Computed values

zincblende silver bromide by PBE+D3(BJ) (remark: without LO-TO splitting) → highest-frequency Γ mode without LO–TO splitting 113 cm-1 [measured: AgBr (Fm-3m): highest zone-centre phonon 79 cm⁻¹ (290 K, far-infrared reflection)]
Ge2Bi2Te5 (space group Cm) by SevenNet-0 (machine-learned potential) (remark: without LO-TO splitting) → highest-frequency Γ mode without LO–TO splitting 139 cm-1
Ga4TeSe3 (space group P3m1) by PBE+D3(BJ) (remark: without LO-TO splitting) → highest-frequency Γ mode without LO–TO splitting 296 cm-1
WSSe, ultrathin sheet, both in-plane lattice constants changed by -0.8% by Stillinger-Weber (force field) (remark: without LO-TO splitting) → highest-frequency Γ mode without LO–TO splitting 482 cm-1